First-principles data

Crystal	Space group	Case	Theory	Remark	Result	lab value
MgGeO2	P4/nmm	-	GGA-PBE	-	calculated Eg 1.47 eV	-
beta-Si3N4	P63/m	started as P63/m	WC	-	average volume per atom 10.5 Å^3/atom	volume 10.40 Å³/atom (295 K, diffraction)
Hf2ZrTiO8	Pmm2	-	SevenNet-0 (machine-learned potential)	-	formation energy from the elements -3.31 eV atom⁻¹	-
ZrMoN2	P-6m2, no. 187	-	PET-OMAD-S (machine-learned potential)	-	formation energy from the elements -1.12 eV atom⁻¹	-
ScPb2TaO6	Amm2, no. 38	+1% uniaxial strain parallel to [001]	GGA-PBEsol	-	lowest q = 0 optical phonon frequency ν_opt (minus sign if imaginary) 46.40 cm⁻¹	-
Sr2TiRuO6	P4/mmm, no. 123	under biaxial strain of -2.25% in the (001) plane, other dimensions fixed	SevenNet-0 (machine-learned potential)	-	ΔE vs. the undeformed cell 15.48 meV atom⁻¹; ⟨σ∥⟩ (tension positive) -9.564 GPa	-
TaNb2HfC3	R3m, no. 160	at the lattice parameters of TaNb2VC3	GGA-PBEsol	-	near-Fermi-level density of states (DOS, window half-width ≈ 0.2 eV) 0.378 states/eV per atom	-
ordered Sn0.5Ge0.5Sb2Te4	P2/m, no. 10	+0.75% uniaxial strain parallel to [100]	DFT-LDA	doubtful: the gap is so narrow that the bands may be crossed or inverted	calculated smallest valence-to-conduction band gap at the same k-point 0.093 eV	-